Within DFT (PBEsol), a Sb atom occupying a Se lattice site (Sb_{Se}) (site 2 of 2) in a sheet of Al6 S1 Se3 Te2 (on 1 of 9 sublattice sites) is found to have a substitution energy of 2.38 eV.
the w-boron nitride(11-20) surface (11.5 Å thick film) was studied in WC, where its conduction band minimum below the vacuum level equals 2.80 eV. As measured, BN (cubic, F-43m) has an electron affinity of -0.3 eV.
A two-dimensional crystal of Mo1 Se4 W1 (space group Pmma) (layer number N = 1) was studied in DFT-LDA, where its conduction band minimum below the vacuum level equals 4.08 eV.
Within rSCAN, the Ge1 Sb2 Se2 Sn1 Te3(010) surface (space group Cm) (11.8 Å thick film) (remark: doubtful: it includes the strain energy of another functional's geometry) is found to have a γ_surf of 0.11 J/m2.
The (111) surface of L12 Pd3Fe (space group Pm-3m) (6.6 Å film) was studied in DFT (PBE) (remark: doubtful), where its DOS within ~0.2 eV of EF equals 0.949 states/eV per atom and its degree of spin polarisation around EF equals -33.48 %.
the K2 P1 Pb2 Sb1(11-20) surface (space group P3m1) (6.7 Å thick film) was studied in DFT (PBE), where its mean nearest-neighbor separation equals 2.979 Å, its film thickness (nucleus to nucleus) equals 5.879 Å and its shortest nearest-neighbor distance equals 2.620 Å.
Within DFT (PBEsol), WC-type molybdenum monophosphide is found to have a V/N of 14.1 Å3/atom. Experiment gives it a volume of 14.35 Å³/atom (diffraction).
Within DFT (PBEsol), a neutral P monovacancy (V_{P}) (next to 1 Ga and 3 In) in Ga1 In1 P2 (space group P3m1) (36-atom supercell) is found to have a calculated maximum bandgap in the neighbourhood of the Fermi energy of 0.577 eV and a calculated E_LUMO − E_HOMO of 0.000 eV. When undoped Ga0.5In0.5P (alloy, F-43m) is measured, the band gap is 1.92 eV (298 K, totally disordered alloy, near 1:1 Ga:In).